PBEsol predicts that Ti3CN2 in P21/m (biaxial ε∥ = -3%, (001) plane) has a theoretical band gap Eg of 0.0 eV.

PET-OMAD-S (machine-learned potential) predicts that Cs2TlBiBr6 in I4/mmm has a mean atomic volume of 41 A^3/atom.

PBEsol predicts that PtPd in Pm-3m (in the unit cell of CoPd) has a density of states within about 0.2 eV of the Fermi energy of 0.895 states/eV per atom and an avg. Fermi velocity vF of 6.265 10⁵ m/s.

PBE gives Be2RuPt in P4/mmm (remark: doubtful) a lowest optical phonon frequency at Γ (imaginary shown as negative) of 193.8 cm⁻¹.

PBE+D3(BJ) gives ZrSn3Se8 in P-3m1 a mean atomic volume of 25 A^3/atom.

r2SCAN gives Cd4Mg2S5Te in P3m1 a theoretical Eg^dir of 0.752 eV.

PBEsol predicts that W2CTa in R-3m has a ΔEf of 0.0 eV atom⁻¹.

LDA gives Ba2HgZnO4 in P2 (remark: doubtful: it includes the strain energy of another functional's geometry) a ΔEf of -2.1 eV atom⁻¹.

PBEsol predicts that LaAlO3 in Pm-3m (on the lattice of LaTiO3) has a mean nearest-neighbour (NN) spacing of 2.118 angstrom and an average nearest-neighbor distance at the 6-coordinate Al site of 1.956 angstrom.

CHGNet 0.3.0 (machine-learned potential) predicts that HfVO4 in I-4m2 (started as I-4m2) has a lowest optical phonon frequency at Γ (imaginary shown as negative) of -163.6 cm⁻¹.

PBE0@PBE predicts that WSSe in P-3m1 has a theoretical band gap Eg of 1.8 eV. Experimentally, WSSe (P3m1) has an optical gap of 1.9 eV (film, 1 layer, 0 K, photoluminescence).

optB86b-vdW predicts that Nb2Si3C3Sn2 in R3m has a density of states within about 0.2 eV of the Fermi energy of 0.573 states/eV per atom.

LDA predicts that ScGe2SbSe5 in P3m1 has a ΔEf of -0.7 eV atom⁻¹.

PET-OMat-S (machine-learned potential) gives Cd2SSe in P-4m2 (biaxial ε∥ = +1.5%, (001) plane) an elastic strain energy of 1.696 meV per atom and a half-trace of the in-plane stress tensor (compression negative) of 0.641 GPa.

PBE gives Sn3SiO8 in Pmmm (biaxial ε∥ = +1%, (010) plane) a lattice parameter along the a axis of 3.148 angstrom, a b of 6.557 angstrom, a lattice constant c of 6.771 angstrom, a ρ of 6.086 g/cm3, a mean nearest-neighbour (NN) spacing of 1.975 angstrom and a minimum distance from Si to its nearest neighbors of 1.856 angstrom.

LDA gives Al3AsSb2 in P3m1 a polycrystalline shear wave velocity of 2.878 km/s and a Debye temperature from elastic wave velocities of 320.1 K.